[PET-OMat-S (machine-learned potential)] Ti2N2O (Cc), -3.6% biaxial strain in the (001) plane, other dimensions held: E(ε) − E(0) = 51.91 meV per atom, average of the two in-plane principal stresses (tension taken as positive) = -23.72 GPa
[PBEsol] ordered InTe₀.₂₅Se₀.₂₅S₀.₅ (Pm): shortest Te nearest-neighbour distance = 2.815 angstrom, maximum first-shell Te–neighbour separation r_max = 2.878 angstrom
[PBE] barium monoferrite (BaFe₂S₄) (I4/m), (001) biaxial strain, ε = +1.6%: magnetic moment per atom = 0.00 μB/atom
[PBE] half-Heusler HfNiPb: K0 = 114 GPa
[PBE] SiO₂ (C2): electron band mass = 0.58 m_e; vs experimental value: SiO2 (amorphous): electron mass = 0.5 m_e (film, tunnelling effective mass, thermally grown thin oxide, Fowler-Nordheim tunnelling)
[PBE] intermetallic TiTaRu₂ (P4/mmm), ε_[001] = -1%, uniaxial: atomic volume = 15.3 Å3/atom
[r2SCAN] TiWO₅ (titanium tungsten oxide) (Amm2) (remark: doubtful): density of states N(E) averaged over approximately EF ± 0.2 eV = 0.054 states/eV per atom
[PBEsol] GeBi₂Te₄, free-standing 2D crystal, ε = +2% along the shortest lattice translation, zero transverse strain (remark: doubtful): E_vac − E_VBM = 4.69 eV
[MACE-MPA-0 (machine-learned potential)] Li2CoNiO4 (Imma), started as Imma (form 1): atomic volume = 8.7 Å3/atom
[r2SCAN+D3(BJ)] ordered Hf₀.₆Zr₀.₄S₀.₆Se₁.₄ (P3m1), (0001) biaxial strain, ε = -0.75%: a-axis length = 3.700 angstrom, unit-cell edge length c = 30.58 angstrom, ρ = 6.261 g cm⁻³, mean nearest-neighbour distance = 2.628 angstrom, shortest Hf nearest-neighbour distance = 2.543 angstrom, maximum first-shell Hf–neighbour separation r_max = 2.669 angstrom
[MACE-MPA-0 (machine-learned potential)] Ba₂ScNbO₆ (barium scandium niobium oxide) (Amm2): atomic volume = 14.7 Å3/atom
[SevenNet-l3i5 (machine-learned potential)] hexagonal Ta₅Si₃ (P6₃/mcm): atomic volume = 16.2 Å3/atom; vs experimental value: Ta5Si3 (I4/mcm): volume = 15.44 Å³/atom (diffraction)
[PBE] beta-Si₃N₄, (101̄0) biaxial strain, ε = +2%: orientationally averaged effective hole mass (harmonic average) = 1.001 m_e, E(ε) − E(0) = 11.64 meV per atom, average of the two in-plane principal stresses (tension taken as positive) = 8.528 GPa
[SevenNet-0 (machine-learned potential)] LaLuCO (R3m), ε_[0001] = +1.5%, uniaxial: frequency of the lowest Γ-point optical mode (negative values denote imaginary frequencies) = 76.43 cm-1
[PBE] InGaAlN₃ (indium gallium aluminum nitride) (P3m1), ε_[0001] = -2.4%, uniaxial: theoretical band gap = 0.98 eV
[EAM (force field)] L12 PtNi3 (Pm-3m): speed of sound (longitudinal, polycrystalline) = 4.757 km/s, transverse wave speed cT in a polycrystalline solid = 2.283 km/s, Debye temperature (elastic) = 339.1 K
[r2SCAN] intermetallic YGa₂ (P6/mmm), ε_[0001] = -3%, uniaxial (remark: doubtful: two programs disagree under PBEsol): a-axis length = 4.188 angstrom, shortest Ga nearest-neighbour distance = 2.418 angstrom, maximum first-shell Ga–neighbour separation r_max = 2.418 angstrom, avg. transverse strain εT = 0.391 %; vs experimental value: unstrained YGa2 (P6/mmm): a = 4.211, c = 4.112 Å (diffraction)
[PBE] BiGaO₃ (bismuth gallium oxide) (P6₃/mmc): electron band mass = 0.31 m_e
[rev-vdW-DF2] MgPb3O4 (I4mm): electron band mass = 0.49 m_e
[MACE-MPA-0 (machine-learned potential)] GaAlO3 (Cm), -3% biaxial strain in the (010) plane, other dimensions held: E(ε) − E(0) = 25.71 meV per atom, average of the two in-plane principal stresses (tension taken as positive) = -14.23 GPa
[LDA] Cd₃BiNAs₂ (P6̄m2): density of states N(E) averaged over approximately EF ± 0.2 eV = 0.252 states/eV per atom
[revPBE] RuPd₂NiSi₄ (ruthenium palladium nickel silicide) (Pm): density of states N(E) averaged over approximately EF ± 0.2 eV = 0.261 states/eV per atom
[MACE-MPA-0+D3(BJ) (machine-learned potential)] Ce2TiO6 (P-3m1) (remark: without LO-TO splitting): highest phonon wavenumber at q = 0 (without LO–TO splitting) = 568 cm-1
[r2SCAN] Mg₂Zn₂Si₄P₃N₅ (P1), uniaxial ε_[100] = +2%, ε⊥ = 0: theoretical smallest direct gap = 2.310 eV